DFT results

As2O8PbTi (C2/m, No. 12), +4.5% biaxial strain parallel to (010) by SevenNet-l3i5 (machine-learned potential) => mean atomic volume 15.8 Å³/atom
GdGa2Sb (P4/mmm) by SevenNet-l3i5 (machine-learned potential) => G_VRH 15.73 GPa, VRH Young's modulus 43.26 GPa, stiffness matrix element C11 78.90 GPa, stiffness matrix element C12 54.30 GPa, stiffness matrix element C13 47.19 GPa, stiffness matrix element C33 67.49 GPa
NpSn3 (P4/mmm, No. 123), +0.5% biaxial strain parallel to (100) by DFT-HSE06 => calculated band-gap energy 0.00 eV; vs experiment: unstrained NpSn3 (Pm-3m): band gap 0 eV (a metal, no gap)
Cu2Ga4La3 (C2/m, No. 12) by DFT-r2SCAN => ρ_calc 6.783 g/cc, average distance from each atom to its closest neighbor 2.748 Å, lattice parameter a 11.05 Å, unit-cell parameter b 4.481 Å, c 8.608 Å, β (conventional cell) 109.1 deg
BaPbIrGe2 (I4mm) by DFT-PBEsol (remark: without LO-TO splitting) => highest Γ-point phonon frequency 218 cm⁻¹
C3NV6 (R3, No. 146) by RPA@r2SCAN => formation enthalpy -0.64 eV atom⁻¹
FeZn13 (C2/m, No. 12), +1.2% biaxial strain parallel to (001) by DFT (LDA) => density of electronic states g(E) within roughly 0.4 eV on either side of the Fermi level 0.287 states/eV per atom
C10H11NTe (P-1, No. 2), external pressure of 1 GPa by r2SCAN+D3(BJ) => lattice parameter a 7.173 Å, unit-cell parameter b 8.304 Å, c 8.825 Å, ρ_calc 2.034 g/cc, average distance from each atom to its closest neighbor 1.169 Å, distance from carbon to the closest atom in its first coordination shell 1.070 Å; vs experiment: C10H11NTe (P-1): a = 7.886, b = 8.385, c = 9.336 Å (single crystal, 294 K, single-crystal X-ray diffraction, on the paper's own axes)
inverse Heusler Mn2CoGe (F-43m), -1.5% biaxial strain in the (001) plane by SevenNet-0 (machine-learned potential) => mean atomic volume 11.7 Å³/atom
Au3Ni (I4/mmm, No. 139) by PBEsol+SOC => mean Fermi speed 5.233 10⁵ m/s
Pd6SbSc (P4/mmm, No. 123), +2.4% biaxial strain parallel to (100) by SevenNet-l3i5 (machine-learned potential) => mean atomic volume 16.9 Å³/atom
Cu2Se3Si (P21/c, No. 14), -0.75% biaxial strain parallel to (001) by PET-MAD-S 1.6 (machine-learned potential) => E(ε) − E(0) 0.680 meV atom⁻¹, mean in-plane stress (negative in compression) -0.658 GPa
alpha-PbO2-type H2Mg, +1.6% strain along [010], no Poisson relaxation by DFT-PBEsol => electron band mass 0.51 m₀
C8H5ClN4 (P-1, No. 2), external pressure of 1.5 GPa by r2SCAN+D3(BJ) => electron band mass 1.49 m₀
GaIn7S3Se5 (P3m1, No. 156), external pressure of 3 GPa by r2SCANh => calculated minimum direct energy gap 1.348 eV
Cr2Mn (C2/m, No. 12), -1.5% biaxial strain parallel to (010) by PET-OMat-S (machine-learned potential) => E(ε) − E(0) 5.961 meV atom⁻¹, mean in-plane stress (negative in compression) -5.760 GPa
InLiO2 (P63/mmc) by DFT-HSE06 => calculated minimum direct energy gap 3.404 eV
CdMg3O6Pb (R3m, No. 160) by DFT-r2SCAN => mean atomic volume 13.7 Å³/atom
CSe2 (Pa-3, No. 205) by PET-OMat-S+D3(BJ) (machine-learned potential) => G_VRH 1.86 GPa, VRH Young's modulus 5.20 GPa, stiffness matrix element C11 10.58 GPa, stiffness matrix element C12 7.75 GPa, stiffness matrix element C44 2.23 GPa, polycrystalline Poisson's ratio ν (Hill average) 0.400
AgGaO4Zn2 (I-42m, No. 121) by DFT-HSE06 => calculated minimum direct energy gap 1.884 eV
CdHg4MgTe8Zn2 (Cm, No. 8) by PET-OMat-S (machine-learned potential) => formation enthalpy -0.35 eV atom⁻¹
MgSc2SiS6 (R-3) by DFT-r2SCAN => electron band mass 0.81 m₀
Cd2Hg2S3Te (Cm, No. 8) by Stillinger-Weber (force field) => mean atomic volume 26.9 Å³/atom
Ag2RaSe4Si (I222, No. 23) by mBEEF => directional harmonic mean hole mass ⟨1/mh*⟩⁻¹ 0.405 m₀
Fe5CoSi2 (P-4m2) by SevenNet-l3i5 (machine-learned potential) => formation enthalpy -0.43 eV atom⁻¹
delta-MoN (P63mc, No. 186) by DFT-r2SCAN => density of electronic states g(E) within roughly 0.4 eV on either side of the Fermi level 0.365 states/eV per atom
AsCaPRb2Sr (Pm, No. 6) by r2SCAN+D3(BJ) => directional harmonic mean hole mass ⟨1/mh*⟩⁻¹ 1.121 m₀
Co3N (P6322), -0.5% biaxial strain in the (11-20) plane by DFT-r2SCAN => magnetic moment per atom 0.92 μB per atom
Ge2Hf (Cmcm, No. 63), uniaxial [001] strain of +1% by DFT-r2SCAN => lattice parameter a 3.770 Å, unit-cell parameter b 14.97 Å, c 3.781 Å, ρ_calc 10.07 g/cc, average distance from each atom to its closest neighbor 2.675 Å, distance from hafnium to the closest atom in its first coordination shell 2.761 Å; vs experiment: Ge2Hf (Cmcm): a = 3.815, b = 15.004, c = 3.78 Å (diffraction, on the paper's own axes)
Cu4AgAl5 (P4/mmm), -1.2% uniaxial strain along [110] by PET-OMAD-S (machine-learned potential) => E(ε) − E(0) 0.621 meV atom⁻¹, uniaxial stress (+ tensile, − compressive) -1.031 GPa
rock-salt SY by SOGGA11 => mean atomic volume 20.9 Å³/atom; vs experiment: volume 20.65 Å³/atom (diffraction)
AuCu2In8Ni (I4/mmm, No. 139) by DFT-r2SCAN (remark: doubtful: the k-mesh, or the interpolation on it, may be too coarse) => lattice parameter a 6.386 Å, c 12.43 Å